DFT results

Task: estimate the PBEsol result for Fr₂SbIBr₄ (I4mm).
Answer: volume 43 Å³/atom

Task: estimate the r2SCAN+D4 result for TlSb₂O₄Br (P4/mmm).
Answer: volume 16 Å³/atom

Q: What does PBEsol give for AgIn₃P₂Se₂ (P4̄m2)?
A: The volume is 26 Å³/atom.

Task: estimate the r2SCAN result for Zn3HgSe2STe (Pm).
Answer: volume 25 Å³/atom

Task: estimate the PET-MAD-S 1.6 (machine-learned potential) result for BaAg2GeS2Te2 (C2).
Answer: volume 28 Å³/atom

Task: estimate the OFR2 result for ScZn₂Al (P4/mmm).
Answer: volume 16 Å³/atom

Q: What does SevenNet-0 (machine-learned potential) give for WPt5 (P-62m)?
A: The volume is 16 Å³/atom.

Task: estimate the r2SCAN result for Ba2MnZn2Sb2O2 (I4/mmm).
Answer: volume 22 Å³/atom

Task: estimate the PET-OMat-S (machine-learned potential) result for TiRh4Al3 (P4/mmm).
Answer: volume 14 Å³/atom

Task: estimate the r2SCAN result for In₂GaAlAs₄ (R3m).
Answer: volume 26 Å³/atom

Q: What does MS2 give for WRu₂Ir (P4/mmm)?
A: The volume is 14 Å³/atom.

Q: What does PET-OMAD-S (machine-learned potential) give for Cd₃S₂Te (Cmc2₁)?
A: The volume is 28 Å³/atom.

Q: What does PBEsol give for AlGaSb₂ (R3m) (1 + 1 superlattice)?
A: The volume is 29 Å³/atom.

Q: What does HSE06 give for CsNbI₆ (R3̄m)?
A: The volume is 51 Å³/atom.

Q: What does PBEsol give for NaAg₃ZrSe₄ (P4̄3m) (+2% biaxial strain in the (111) plane)?
A: The volume is 27 Å³/atom.

Task: estimate the PBEsol result for HP-bismuth trioxide (-1.6% biaxial strain in the (0001) plane).
Answer: volume 15 Å³/atom
Measurements on unstrained Bi2O3 (P-421c) find a volume of 16.88 Å³/atom (diffraction).

Q: What does r2SCAN give for MgCu₂SnSSe₃ (Cm)?
A: The volume is 23 Å³/atom.

Task: estimate the LDA result for AlSiP (R3m) (+2.25% biaxial strain in the (11-20) plane).
Answer: volume 21 Å³/atom

Task: estimate the PET-MAD-S 1.6 (machine-learned potential) result for NbW₂Si₆ (C222).
Answer: volume 14 Å³/atom

Q: What does BEEF-vdW give for TiRhCuPb (F4̄3m)?
A: The volume is 17 Å³/atom.

Task: estimate the SOGGA11 result for Al6P5As (P-4m2) (+0.8% uniaxial strain along [001]).
Answer: volume 21 Å³/atom

Q: What does AM05 give for CsRb₂At₃ (P3̄m1)?
A: The volume is 58 Å³/atom.

Q: What does HISS give for LuSbSe (I4/mmm)?
A: The volume is 24 Å³/atom.

Q: What does LDA give for CaSb₂ (calcium diantimonide) (Cmcm)?
A: The volume is 26 Å³/atom.

Q: What does PBEsol give for CsCuCdS₂ (Cmme)?
A: The volume is 26 Å³/atom.

Q: What does SCAN give for L12 NbIr₃ (+2% uniaxial strain along [111])?
A: The volume is 15 Å³/atom.
Measurements on unstrained NbIr3 (Pm-3m) find a volume of 14.75 Å³/atom (diffraction).

Q: What does PBEsol give for SrMg₂In (F4̄3m)?
A: The volume is 26 Å³/atom.

Task: estimate the PBEsol result for Zr2PtAu (P4/mmm).
Answer: volume 18 Å³/atom

Q: What does PBEsol+D3 give for RbAgGaF5 (Pmmm)?
A: The volume is 17 Å³/atom.

Task: estimate the PBEsol result for LaMn₂Ge₂N (Cmmm) (+2% biaxial strain in the (001) plane).
Answer: volume 15 Å³/atom

Task: estimate the PBEsol result for wurtzite zinc(II) sulfide (P6₃mc) (-2.4% uniaxial strain along [11-20]).
Answer: volume 19 Å³/atom
Measurements on unstrained ZnS (P63mc) find a volume of 19.81 Å³/atom (diffraction).

Task: estimate the r2SCAN result for Cs₂Li₂SSe (P4mm).
Answer: volume 28 Å³/atom